First-principles data

MACE-MPA-0 (machine-learned potential) gives KRbAg2O4 (space group Amm2, #38) an atomic volume of 21 Å^3/atom.

PBEsol gives CuAg (space group P-6m2, #187) an atomic volume of 14 Å^3/atom.

When unstrained RbScO2 (P63/mmc) is measured, the volume is 14.63 Å³/atom (diffraction). r2SCAN gives RbScO2 (space group P63/mmc, #194) (+1% [1-100] uniaxial strain) an atomic volume of 15 Å^3/atom.

r2SCAN gives ZrCu5 (space group P6/mmm, #191) an atomic volume of 14 Å^3/atom.